Calculated properties

## HfNiZn5 [P4/mmm]
DFT-PBEsol results
electronic density of states near the Fermi level (within about 0.2 eV): 0.411 states/eV per atom

## CoNiGeSi [Pm]
DFT (LDA) results
electronic density of states near the Fermi level (within about 0.2 eV): 0.357 states/eV per atom

## Se2Te3Zn5 [C2/m]
DFT-r2SCAN results
electronic density of states near the Fermi level (within about 0.2 eV): 0.299 states/eV per atom

## SrHg4S5 [R-3m]
DFT-r2SCAN results
electronic density of states near the Fermi level (within about 0.2 eV): 0.228 states/eV per atom

## Ni2AsSb [P-6m2], +3% uniaxial strain along [11-20], other dimensions held
DFT-r2SCAN results
electronic density of states near the Fermi level (within about 0.2 eV): 0.513 states/eV per atom
average vF: 5.909 10⁵ m/s
elastic strain energy: 8.824 meV atom⁻¹
uniaxial normal stress (compression negative): 5.679 GPa

## bcc Bi
DFT-PBE results
electronic density of states near the Fermi level (within about 0.2 eV): 0.662 states/eV per atom
average vF: 13.69 10⁵ m/s

## Hf2Se6Ti [Immm]
DFT-PBEsol results
electronic density of states near the Fermi level (within about 0.2 eV): 0.545 states/eV per atom
spin polarisation in the vicinity of the Fermi level: 59.98 %
maximum site-projected spin moment: 0.477 μ_B

## Fe6MnPt [P4/mmm]
DFT-PBE results
electronic density of states near the Fermi level (within about 0.2 eV): 1.088 states/eV per atom
spin polarisation in the vicinity of the Fermi level: 15.54 %
maximum site-projected spin moment: 2.397 μ_B

## Hg4Se4SnTe [R3m], on the lattice of Cd4SnSe4Te
DFT-PBEsol results
remark: doubtful
electronic density of states near the Fermi level (within about 0.2 eV): 0.244 states/eV per atom

## B1 CTi
RPBE results
electronic density of states near the Fermi level (within about 0.2 eV): 0.150 states/eV per atom
average vF: 5.743 10⁵ m/s

## AgCa [Cmcm], +1% biaxial strain in the (001) plane
DFT-PBE results
electronic density of states near the Fermi level (within about 0.2 eV): 0.595 states/eV per atom
average vF: 5.540 10⁵ m/s
elastic strain energy: 0.702 meV atom⁻¹
mean in-plane normal stress in the tension-positive convention: 0.505 GPa

## AgCo2 [P-3m1], on the lattice of Co2Pd
LDA (VWN) results
electronic density of states near the Fermi level (within about 0.2 eV): 0.743 states/eV per atom
average vF: 3.864 10⁵ m/s
spin polarisation in the vicinity of the Fermi level: -56.52 %
maximum site-projected spin moment: 1.661 μ_B

## Ge3Pb2Si3 [Cm]
DFT-PBEsol results
remark: doubtful
electronic density of states near the Fermi level (within about 0.2 eV): 0.069 states/eV per atom

## Ca2MgPdZn [Imm2]
DFT-r2SCAN results
electronic density of states near the Fermi level (within about 0.2 eV): 0.545 states/eV per atom

## C2TaTi [R-3m], +1.6% uniaxial strain along [1-100], other dimensions held
DFT-PBEsol results
electronic density of states near the Fermi level (within about 0.2 eV): 0.299 states/eV per atom
elastic strain energy: 4.588 meV atom⁻¹
uniaxial normal stress (compression negative): 8.834 GPa

## LaPt2Si [R-3m], on the lattice of LaNi2Si
DFT-PBEsol results
electronic density of states near the Fermi level (within about 0.2 eV): 0.445 states/eV per atom
average vF: 6.583 10⁵ m/s

## KLaTiNbO6 [F-43m], +1.6% uniaxial strain along [111]
DFT-PBEsol results
electronic density of states near the Fermi level (within about 0.2 eV): 0.213 states/eV per atom
elastic strain energy: 1.293 meV atom⁻¹
uniaxial normal stress (compression negative): 2.359 GPa

## AgIn4 [I4/mmm]
DFT-r2SCAN results
electronic density of states near the Fermi level (within about 0.2 eV): 0.402 states/eV per atom

## Ge2Si2TaZr3 [Pm]
optB88-vdW results
electronic density of states near the Fermi level (within about 0.2 eV): 0.439 states/eV per atom

## Ga3N2As [Imm2], +6.75% shear strain between [100] and [010]
DFT (LDA) results
electronic density of states near the Fermi level (within about 0.2 eV): 0.044 states/eV per atom
elastic strain energy: 9.488 meV atom⁻¹
σ_shear: 3.180 GPa

## ThCr2Si2 [I4/mmm], +3% biaxial strain in the (001) plane, other dimensions held
DFT-PBEsol results
electronic density of states near the Fermi level (within about 0.2 eV): 0.656 states/eV per atom
maximum site-projected spin moment: 2.298 μ_B
elastic strain energy: 23.75 meV atom⁻¹
mean in-plane normal stress in the tension-positive convention: 7.533 GPa
expt.: ThCr2Si2 (I4/mmm): ordered moment 1.2 μB (for Cr, give or take 0.15, at 1.5 K, by neutron diffraction, on a powder)

## YHf2Zr [P-6m2], at 1 GPa
LAK results
electronic density of states near the Fermi level (within about 0.2 eV): 0.793 states/eV per atom
average vF: 3.137 10⁵ m/s

## Au3Sn [Fm-3m]
TPSS results
electronic density of states near the Fermi level (within about 0.2 eV): 0.210 states/eV per atom
average vF: 10.88 10⁵ m/s

## WC-type NTa, +3% biaxial strain in the (0001) plane, other dimensions held
DFT-r2SCAN results
electronic density of states near the Fermi level (within about 0.2 eV): 0.032 states/eV per atom
elastic strain energy: 49.62 meV atom⁻¹
mean in-plane normal stress in the tension-positive convention: 23.07 GPa

## Hf2VTaSi4 [Pmmm]
rev-vdW-DF2 results
electronic density of states near the Fermi level (within about 0.2 eV): 0.520 states/eV per atom

## C3Ge2Si5 [I-4m2], at 3 GPa
BLYP results
electronic density of states near the Fermi level (within about 0.2 eV): 0.162 states/eV per atom

## Co2CS [Pmn21]
RPBE results
electronic density of states near the Fermi level (within about 0.2 eV): 0.759 states/eV per atom

## MnFe2 [Fmmm], -3% biaxial strain in the (001) plane
DFT-PBEsol results
electronic density of states near the Fermi level (within about 0.2 eV): 1.153 states/eV per atom
average vF: 3.290 10⁵ m/s
spin polarisation in the vicinity of the Fermi level: 31.91 %
maximum site-projected spin moment: 1.972 μ_B
mean in-plane normal stress in the tension-positive convention: -17.46 GPa

## EuGe2Zn2 [P4/nmm], +3% shear strain between [110] and [001]
DFT-PBE results
remark: doubtful
electronic density of states near the Fermi level (within about 0.2 eV): 0.479 states/eV per atom
spin polarisation in the vicinity of the Fermi level: 54.90 %

## NbRu [P4/mmm], at 5 GPa
DFT-PBE results
remark: doubtful: the average over energy may be far from the value at the Fermi level itself, and can even change the other way
electronic density of states near the Fermi level (within about 0.2 eV): 1.137 states/eV per atom

## SbB3N4 [Pmm2]
PBE+D3(BJ) results
electronic density of states near the Fermi level (within about 0.2 eV): 0.219 states/eV per atom

## gamma-CuTi
DFT-PBEsol results
electronic density of states near the Fermi level (within about 0.2 eV): 0.616 states/eV per atom
average vF: 3.643 10⁵ m/s